DFT results

Task: estimate the r²SCAN result for molybdenum trisulfide (MoS₃) (space group No. 74) ((001) plane strained biaxially by +2%) (remark: without LO-TO splitting).
Answer: top optical phonon 449 cm-1

Q: What does GGA-PBEsol give for PdMn₂Sc₃ (space group No. 123) (remark: without LO-TO splitting)?
A: The top optical phonon is 258 cm-1.

Task: estimate the GFN1-xTB (tight binding) result for HgPb₅Te₆ (space group No. 12) (remark: without LO-TO splitting).
Answer: top optical phonon 157 cm-1

Q: What does HSE give for nickel diantimonide (NiSb₂) (space group No. 225) (remark: without LO-TO splitting)?
A: The top optical phonon is 125 cm-1.

Q: What does MACE-MPA-0 (machine-learned potential) give for LuY₂LaO₆ (space group No. 156) (remark: without LO-TO splitting)?
A: The top optical phonon is 555 cm-1.

Task: estimate the SevenNet-l3i5 (machine-learned potential) result for magnesium orthogermanate (Mg₂GeO₄) (space group No. 74) (constrained to the Mg₂SiO₄ lattice) (remark: without LO-TO splitting).
Answer: top optical phonon 790 cm-1
Experimentally, unstrained Mg2GeO4 (Fd-3m) has a highest zone-centre phonon of 777 cm⁻¹ (powder, Raman).

Q: What does r²SCAN give for NiTi₂ (space group No. 139) (+2.4% equibiaxial strain in (001), other strain components zero) (remark: without LO-TO splitting)?
A: The top optical phonon is 308 cm-1.

Task: estimate the PET-OMAD-S (machine-learned potential) result for Au2Sn (space group I4/mmm) (remark: without LO-TO splitting).
Answer: top optical phonon 129 cm-1

Q: What does r²SCAN give for W₂MoTa (space group No. 225) (remark: without LO-TO splitting)?
A: The top optical phonon is 226 cm-1.

Task: estimate the PET-OMAD-S (machine-learned potential) result for CaZrSb (space group P4/nmm) (remark: without LO-TO splitting).
Answer: top optical phonon 213 cm-1

Task: estimate the r²SCAN+D3(BJ) result for GeAsSe (space group No. 52) (+2.25% [010] uniaxial strain) (remark: without LO-TO splitting).
Answer: top optical phonon 321 cm-1

Q: What does GGA-PBEsol give for γ′-Co₃Nb (remark: without LO-TO splitting)?
A: The top optical phonon is 265 cm-1.